Calculated properties

rMS-RPBEl run on tetragonal MoZrTi2O8 in P422, No. 89 finished: magnetic moment = 0.17 μB/atom
PBEsol run on orthorhombic V6Cr2Mo3In in Immm, No. 71, under 3 GPa pressure finished: volume = 13.5 Å³/atom
HSEsol run on HfZrPdS6 in P1, +2% biaxial strain in the (010) plane, other dimensions held finished: calculated smallest direct gap = 1.716 eV
PBEsol run on monoclinic HfAu4Zn in C2/m, No. 12 finished: lattice constant a = 9.265 Å, lattice constant b = 3.544 Å, lattice constant c = 6.604 Å, density = 16.73 g/cm³, mean distance to the nearest neighbour = 2.763 Å, β of the conventional cell = 109.2 °
HSE06 run on orthorhombic MoCuO4 in Cmmm, No. 65 finished: volume = 11.8 Å³/atom [observed: MoCuO4 (P-1): volume 12.68 Å³/atom (diffraction)]
LDA run on tetragonal mercurous fluoride in I4/mmm, No. 139, under 1.5 GPa pressure finished: lowest optical phonon at the zone centre (negative if imaginary) = 44.42 cm⁻¹
r²SCAN run on CdZn2O3 in P3m1 finished: formation energy = -1.45 eV/atom
PBEsol run on hexagonal Sc6MnAs2 in P-62m, No. 189 finished: volume = 19.2 Å³/atom
r²SCAN+D3(BJ) run on cubic phosphorus in Pm-3m, No. 221, under 2.5 GPa pressure finished: lattice constant a = 2.401 Å, density = 3.714 g/cm³, mean distance to the nearest neighbour = 2.401 Å, shortest distance from P to its first shell of neighbours = 2.401 Å, longest distance from P to its first shell of neighbours = 2.401 Å, change in volume = -1.857 % [observed: P (P4 molecular solid) at ambient pressure: density 1.82 g/cm³ (298 K)]
vdW-DF run on α-nitrogen in Pa-3, No. 205, [001], [110] shear strain component = +1.5% finished: electron effective mass = 1.90 m_e
HSE06+D3 run on monoclinic C18H8N4O2 in C2/m, No. 12 (remark: doubtful) finished: hole mass (harmonic mean over directions) = 1.841 m_e
r²SCAN+D3(BJ) run on orthorhombic TiBi4 in Ibam, No. 72 finished: lattice constant a = 7.260 Å, lattice constant b = 13.40 Å, lattice constant c = 5.814 Å, density = 10.38 g/cm³, mean distance to the nearest neighbour = 2.943 Å
EV93 run on monoclinic CaFeIrGe2 in C2, No. 5 finished: density of states within about 0.4 eV of the Fermi level = 0.586 states/eV per atom, spin polarisation near the Fermi level = -26.04 %, largest spin moment on one atom = 2.365 μB
HSE06 run on orthorhombic Ba2ZrSTe2Se in Immm, No. 71 (remark: doubtful: it includes the strain energy of another functional's geometry) finished: formation energy = -1.89 eV/atom
r²SCAN run on Mo3Si4C7 in R3m, at 10 GPa finished: volume = 10.9 Å³/atom
PET-OMAD-S (machine-learned potential) run on Au4Ga3Pb3 in P3m1 finished: lowest optical phonon at the zone centre (negative if imaginary) = 18.98 cm⁻¹
MACE-MPA-0 (machine-learned potential) run on HfNb5WN7 in I4mm finished: bulk modulus = 313 GPa
r²SCAN run on hexagonal Y2ZrCu6 in P6/mmm, No. 191 finished: volume = 17.1 Å³/atom
r²SCAN run on Cu2Sc2SiGeSe8 in C2 finished: density = 4.351 g/cm³, mean distance to the nearest neighbour = 2.378 Å, lattice constant a = 8.347 Å, lattice constant b = 10.40 Å, lattice constant c = 8.345 Å, β of the conventional cell = 90.01 °
v2-sregTM run on rhombohedral BaPd4O8 in R-3m, No. 166 finished: density of states within about 0.4 eV of the Fermi level = 0.813 states/eV per atom
SCAN run on VTaSiC3 in P3m1 finished: density of states within about 0.2 eV of the Fermi level = 0.428 states/eV per atom
LDA run on VGe2 in I4/mmm finished: volume = 13.9 Å³/atom
evGW0@r²SCAN run on monoclinic TlZnI3 in C2/m, No. 12 finished: onset of strong absorption (10 per μm) = 5.115 eV, reflectance at 589 nm = 12.87 %, refractive index at 589 nm = 2.119, extinction coefficient at 589 nm = 0.000, refractive index at 193 nm = 3.042, extinction coefficient at 193 nm = 1.508
r²SCAN run on tetragonal FeZrF6 in P4/mmm, No. 123, P4/mmm configuration, 67% heteroatomic pairs finished: largest spin moment on one atom = 3.744 μB
SevenNet-0 (machine-learned potential) run on Ba4Hf3RuO12 in P4/mmm finished: volume = 14.5 Å³/atom
PBEsol run on tetragonal BaLa5O8 in I-4, No. 82 finished: formation energy = -3.13 eV/atom
HISS+SOC run on CdTaNO2 in P4mm finished: calculated smallest direct gap = 2.733 eV
HSE06 run on MnFePt6Ni in Fmm2 finished: calculated band gap = 0.00 eV
HSE06 run on rhombohedral nickel(II) titanate in R32, No. 155, R32 configuration, 75% heteroatomic pairs finished: magnetic moment = 0.40 μB/atom [observed: NiTiO3 (R-3): saturation moment per atom 0.446 μB (in a saturating field, 1.5 K, pulsed-field magnetisation)]
r²SCAN+D3(BJ) run on C8H20Cl4Se2Sn in P21/c, at 2 GPa finished: electron effective mass = 1.98 m_e
PBEsol run on cubic Sn4GaS8 in F-43m, No. 216 finished: volume = 23.1 Å³/atom
rSCAN run on Ba2Ca2PBiS in I4mm (remark: doubtful: it includes the strain energy of another functional's geometry) finished: formation energy = -1.47 eV/atom